Calculated properties

When YRh (Pm-3m) at ambient pressure is measured, the volume is 19.77 Å³/atom (diffraction). When B2 YRh (pressure: 2 GPa) is calculated with DFT-r2SCAN, the cell volume per atom is 19.6 Å³/atom.
When Cs2SnPbI6 (space group P4/m, #83) is calculated with PBE+D3, the hole effective mass mh* harmonically averaged over directions is 0.153 m0.
When TiSi2O6 (space group C2, #5) (+0.5% (100) biaxial strain) is calculated with DFT-PBE (remark: doubtful), the hole effective mass mh* harmonically averaged over directions is 2.992 m0.
When ordered Ga0.5Al0.5N (space group P3m1, #156) (ε = +2% along [1-100], all other strain components zero) is calculated with DFT-PBE, the CBM effective mass is 0.22 m0.